Computed values

DFT (PBEsol) run on Zn3P2S8 in P-4n2, #118, Ga_Zn center (site 2 of 2), 1 in 6 finished: lattice parameter along the a axis = 7.854 Å, c-axis lattice parameter = 8.980 Å, mean dopant-site bond length (CN = 4) = 2.464 Å, ΔV/V (per-atom volumes) = 2.558 %
r²SCAN+rVV10 run on Sb4SSe2Te3, Bi substituting for Se (6-fold site) in a sheet, 1 in 4 finished: calculated E_gap (HOMO-LUMO) = 0.000 eV
PET-OMAD-S (machine-learned potential) run on zinc blende gallium nitride in F-43m, #216 finished: volume = 11.4 Å^3/atom; vs expt.: GaN (P63mc): volume = 11.52 Å³/atom (diffraction)
vdW-DF2 run on Ge3Sn in P21/m, #11 finished: N(E) within ~0.2 eV of EF = 0.117 states/eV per atom
DFT (PBE) run on Hf2CO in R-3m, #166 finished: N(E) within ~0.2 eV of EF = 0.260 states/eV per atom
DFT (PBEsol) run on β-nickel monoaluminide, Ga_Al center, 6.25% Ga finished: N(E) within ~0.4 eV of EF = 0.450 states/eV per atom
RPBE run on SnGe in Pmma, #51, (001) surface, 12.5 Å film, hydrogen-capped (remark: doubtful) finished: N(E) within ~0.2 eV of EF = 0.043 states/eV per atom
r2SCAN meta-GGA run on cubic cadmium selenide in F-43m, #216 finished: volume = 28.8 Å^3/atom; vs expt.: CdSe (P63mc): volume = 28.05 Å³/atom (diffraction)
PET-MAD-S 1.6 (machine-learned potential) run on yttrium monoselenide in I4/mmm, #139, V_Y⁰ center, under -2% of biaxial strain in the (001) plane, 32-atom cell, Y-rich finished: E_f = 0.44 eV
r2SCAN meta-GGA run on Ta2ZrC3 in P-3m1, #164, V_C⁰ center (next to 3 Ta and 3 Zr), 24-atom cell finished: mean outward displacement of first-shell atoms from the defect site = 0.059 Å, max. displacement of host atoms = 0.079 Å
DFT (PBE) run on beta-silicon nitride, Al_Si center, 8.33% Al (remark: doubtful: the moment doesn't fit the electron count, so bands are partly filled on this k-mesh) finished: net spin magnetic moment per cell = 0.773 μ_B, maximum atom-resolved spin moment = 0.196 μ_B
HSE06 hybrid DFT run on aluminum niobate in P21, #4, (100) surface, 9.7 Å film finished: calculated lowest direct band-gap energy E_dir = 4.009 eV
DFT (PBEsol) run on Ti2HfGeO8 in C222, #21 finished: lattice parameter along the a axis = 5.363 Å, b-axis lattice constant = 9.825 Å, c-axis lattice parameter = 5.374 Å
DFT (PBE) run on MoWGe2Si2 in P4mm, #99, Nb_W center, 1 in 4 finished: lattice parameter along the a axis = 3.288 Å, c-axis lattice parameter = 8.125 Å, mean dopant-site bond length (CN = 10) = 2.701 Å, ΔV/V (per-atom volumes) = 0.858 %
WC run on face-centered cubic platinum, (001) surface, 15.7 Å film finished: N(E) within ~0.2 eV of EF = 1.825 states/eV per atom
DFT (PBE) run on BaZn2 in Imma, K substituting for Ba, 1 in 8 finished: N(E) within ~0.4 eV of EF = 0.664 states/eV per atom
DFT (PBE) run on ZrCs2PAs in Immm, #71, (010) surface, 5.3 Å film finished: work function Φ = 2.90 eV
revPBE run on NiMg3F8 in P2/m, #10, O_F center (site 2 of 4), 12.5% O finished: net spin magnetic moment per cell = 3 μ_B, maximum atom-resolved spin moment = 1.724 μ_B
SevenNet-l3i5+D3(BJ) (machine-learned potential) run on ZrHfS2Se2 in Cm, #8, freestanding sheet, 1 layer finished: energy of cleavage = 0.42 J/m^2
r2SCAN meta-GGA run on delta′-dititanium nitride in I41/amd, #141, B_N center, 1 in 10 finished: N(E) within ~0.4 eV of EF = 0.478 states/eV per atom
HSE06@PBE run on AlInO3 in C2/m, #12 finished: calculated max. energy gap near EF = 4.262 eV, calculated E_gap (HOMO-LUMO) = 4.262 eV
rigid-ion Morse (force field) run on Mg3ZnO4 in Pm-3m finished: incompressibility = 173 GPa
r2SCAN meta-GGA run on Cu5Ni in C2/m, #12, (010) surface, 3.8 Å film finished: N(E) within ~0.2 eV of EF = 0.524 states/eV per atom
HSE06 hybrid DFT run on GeTiO3 in R-3, #148, freestanding sheet, 2 layers finished: electron affinity = 3.53 eV